We ran SevenNet-0 (machine-learned potential) on ordered Cd0.6Hg0.4S0.6Te0.4 (I-4m2, No. 119) (+1.2% uniaxial strain parallel to [001]) and found that its volume is 30.3 Å³/atom. We ran PET-OMat-S+D3(BJ) (machine-learned potential) on Bi3SbSeTe5 (R3m, No. 160) and found that its shear modulus (Hill average) is 16.75 GPa, its Young's modulus (Hill average) is 43.21 GPa, its elastic constant C11 is 61.75 GPa, its elastic constant C12 is 19.62 GPa, its elastic constant C13 is 26.15 GPa and its elastic constant C33 is 43.13 GPa. When SnClI (Pnma, No. 62) is calculated with GLLB-SC (remark: doubtful), the hole mass (harmonic mean over directions) is 1.294 m_e. When Ba2CaF6 (I4/mmm, No. 139) is calculated with HSE06, the energy of formation is -3.95 eV/atom. When ilmenite-type ZnSiO3 (R-3) is calculated with WC, the volume is 9.0 Å³/atom. In experiments on ZnSiO3 (C2/c), the volume is 11.05 Å³/atom (diffraction). When PtZn8 (I4/mmm, No. 139) (in the unit cell of PtPd8) is calculated with PBEsol, the computed band gap is 0.00 eV. When CTe2 (carbon ditelluride) (Pbcn, No. 60) is calculated with HSE06+D3(BJ), the volume is 31.0 Å³/atom. We ran r2SCAN on Pd5Zn3 (Cmmm, No. 65) (biaxial ε∥ = -1.5%, (010) plane) and found that its lattice constant a is 6.746 Å, its lattice constant b is 8.366 Å, its lattice constant c is 4.012 Å, its density is 10.68 g/cm³, its mean distance to the nearest neighbour is 2.589 Å and its shortest distance from Pd to its first shell of neighbours is 2.505 Å. When MgCu2SiSe4 (I-42m, No. 121) is calculated with OFR2, the mean electron mass is 0.14 m_e. When InGa3Al2As2Sb4 (P1) (+2% uniaxial strain along [010]) is calculated with PBEsol, the volume is 27.9 Å³/atom. We ran r2SCAN+rVV10 on VPtSe4 (C2/m) (on the lattice of MnPtSe4) and found that its mean distance to the nearest neighbour is 2.522 Å and its mean distance from the V site to its 6 nearest neighbours is 2.532 Å. When CdSn3O4 (I4mm, No. 107) is calculated with OFR2 (remark: doubtful: it includes the strain energy of another functional's geometry), the energy of formation is -1.20 eV/atom.